Computed values

Cs4Li2Cu5GaF24 (P2/m, monoclinic) | r²SCAN+U (remark: the magnetic order is undecided) | maximum local moment m_max 1.21 μB | saturation magnetic polarisation Js 0.04 T | FM stabilisation energy against the most favourable competing order -64 meV per magnetic atom
AgNi2N4F5 (I4/mmm, tetragonal) | r²SCAN+rVV10 | maximum local moment m_max 1.66 μB | saturation magnetic polarisation Js 0.00 T | FM stabilisation energy against the most favourable competing order -138 meV per magnetic atom
SrCaFeNbO6 (Cc, monoclinic) | r2SCAN | maximum local moment m_max 3.81 μB | saturation magnetic polarisation Js 0.00 T | FM stabilisation energy against the most favourable competing order -181 meV per magnetic atom
CoMn2S3 (Cm, monoclinic) | r²SCAN+rVV10 | maximum local moment m_max 4.04 μB | saturation magnetic polarisation Js 0.00 T
Ni16OS15 (P-6m2) | r2SCAN | maximum local moment m_max 1.27 μB | saturation magnetic polarisation Js 0.00 T
Cu2FeRh3O7 (R3m, rhombohedral) | HSE06 (remark: the magnetic order is undecided) | maximum local moment m_max 3.70 μB | saturation magnetic polarisation Js 0.00 T | FM stabilisation energy against the most favourable competing order -317 meV per magnetic atom
Ru2P2Se (C2/m, monoclinic) | r²SCAN+rVV10 | maximum local moment m_max 0.25 μB | saturation magnetic polarisation Js 0.01 T | absolute spin polarisation at the Fermi level 11 %
Ba2NbMoO6 (Pm-3m) | r2SCAN | maximum local moment m_max 1.25 μB | saturation magnetic polarisation Js 0.02 T | absolute spin polarisation at the Fermi level 26 %
Zr3Ti2Mn3 (P6_3/mmc, hexagonal) | r2SCAN | maximum local moment m_max 3.32 μB | saturation magnetic polarisation Js 0.41 T | absolute spin polarisation at the Fermi level 13 %
Ni2ScNbO6 (Pc, monoclinic) | r²SCAN+U | maximum local moment m_max 1.67 μB | saturation magnetic polarisation Js 0.00 T | FM stabilisation energy against the most favourable competing order -10 meV per magnetic atom
Ba3Mg2In3 (Cmcm) | r2SCAN (remark: the magnetic order is undecided) | maximum local moment m_max 0.11 μB | saturation magnetic polarisation Js 0.03 T | absolute spin polarisation at the Fermi level 2 %
CaRuO5 (P2_1/c, monoclinic) | r2SCAN | maximum local moment m_max 0.55 μB | saturation magnetic polarisation Js 0.00 T | FM stabilisation energy against the most favourable competing order -19 meV per magnetic atom
SrCoMoN3 (Cc, monoclinic) | r2SCAN | maximum local moment m_max 1.69 μB | saturation magnetic polarisation Js 0.00 T | FM stabilisation energy against the most favourable competing order -15 meV per magnetic atom
Ba2Fe3PdGe4 (P42/mcm) | r2SCAN | maximum local moment m_max 2.77 μB | saturation magnetic polarisation Js 0.00 T | absolute spin polarisation at the Fermi level 0.00 % | FM stabilisation energy against the most favourable competing order -89 meV per magnetic atom
CuZrO3 (P2_1/c, monoclinic) | r2SCAN | maximum local moment m_max 0.62 μB | saturation magnetic polarisation Js 0.00 T | FM stabilisation energy against the most favourable competing order -22 meV per magnetic atom
η-Ti4Cu2O | r2SCAN (remark: the magnetic order is undecided) | maximum local moment m_max 0.38 μB | saturation magnetic polarisation Js 0.28 T | absolute spin polarisation at the Fermi level 23 % | FM stabilisation energy against the most favourable competing order 3 meV per magnetic atom
ZnNiFeGaO5 (P3m1) | HSE06 | maximum local moment m_max 3.72 μB | saturation magnetic polarisation Js 0.00 T | FM stabilisation energy against the most favourable competing order -139 meV per magnetic atom
GeRu2O5 (I4_1/amd, tetragonal) | r2SCAN (remark: the magnetic order is undecided) | maximum local moment m_max 0.66 μB | saturation magnetic polarisation Js 0.24 T | absolute spin polarisation at the Fermi level 100 % | FM stabilisation energy against the most favourable competing order 2 meV per magnetic atom
FeRhO2(SO4) (C2, monoclinic) | r²SCAN+U+rVV10 | maximum local moment m_max 3.59 μB | saturation magnetic polarisation Js 0.00 T | FM stabilisation energy against the most favourable competing order -19 meV per magnetic atom
NiPd2F6 (P21) | r²SCAN+U | maximum local moment m_max 1.73 μB | saturation magnetic polarisation Js 0.00 T | FM stabilisation energy against the most favourable competing order -63 meV per magnetic atom
K4Cu2(O2)(OH)6·10H2O (P-1, triclinic) | r²SCAN+rVV10 | maximum local moment m_max 0.62 μB | saturation magnetic polarisation Js 0.00 T | FM stabilisation energy against the most favourable competing order -22.8 meV per magnetic atom
Mn6Fe17O32 (P-1, triclinic) | r²SCAN+U | maximum local moment m_max 4.13 μB | saturation magnetic polarisation Js 1.03 T | FM stabilisation energy against the most favourable competing order -201.3 meV per magnetic atom
Co2Sn2Ge (P-4c2) | r2SCAN | maximum local moment m_max 1.13 μB | saturation magnetic polarisation Js 0.27 T | absolute spin polarisation at the Fermi level 23 % | FM stabilisation energy against the most favourable competing order 52 meV per magnetic atom
Sr3Fe2B4C4AsP (Aea2, orthorhombic) | PBEsol (remark: the magnetic order is undecided) | maximum local moment m_max 0.45 μB | saturation magnetic polarisation Js 0.00 T | absolute spin polarisation at the Fermi level 0.00 % | FM stabilisation energy against the most favourable competing order -3 meV per magnetic atom
NiPd2O3 (Pm, monoclinic) | r²SCAN+U | maximum local moment m_max 1.68 μB | saturation magnetic polarisation Js 0.03 T | absolute spin polarisation at the Fermi level 24 % | FM stabilisation energy against the most favourable competing order -57 meV per magnetic atom
ZrTiCr2Ge2 (Pmn2_1, orthorhombic) | r2SCAN | maximum local moment m_max 2.86 μB | saturation magnetic polarisation Js 0.00 T | absolute spin polarisation at the Fermi level 0.00 % | FM stabilisation energy against the most favourable competing order -236 meV per magnetic atom
LaO2 (C2/m) | r2SCAN (remark: the magnetic order is undecided) | maximum local moment m_max 0.28 μB | saturation magnetic polarisation Js 0.08 T | FM stabilisation energy against the most favourable competing order 0.0 meV per magnetic atom
Ti2V4CoGa3 (R3m, rhombohedral) | r2SCAN | maximum local moment m_max 1.65 μB | saturation magnetic polarisation Js 0.29 T | absolute spin polarisation at the Fermi level 36 %
NiV2O6 (P-1, triclinic) | r²SCAN+U (remark: the magnetic order is undecided) | maximum local moment m_max 1.67 μB | saturation magnetic polarisation Js 0.24 T | FM stabilisation energy against the most favourable competing order -1 meV per magnetic atom
NaV4O8 (P-1, triclinic) | r²SCAN+U (remark: the magnetic order is undecided) | maximum local moment m_max 1.38 μB | saturation magnetic polarisation Js 0.40 T | FM stabilisation energy against the most favourable competing order 2 meV per magnetic atom
GdTaO4 (P2_1/c, monoclinic) | r2SCAN (remark: the magnetic order is undecided) | maximum local moment m_max 6.85 μB | saturation magnetic polarisation Js 0.00 T | FM stabilisation energy against the most favourable competing order -1 meV per magnetic atom [measured: GdTaO4 (C2/c): saturation moment per atom = 1.147 μB (powder, saturating magnetisation at 2 K and 9 T)]
MnInSi (P-1, triclinic) | r2SCAN (remark: the magnetic order is undecided) | maximum local moment m_max 2.79 μB | saturation magnetic polarisation Js 0.48 T | absolute spin polarisation at the Fermi level 21 % | FM stabilisation energy against the most favourable competing order 0.0 meV per magnetic atom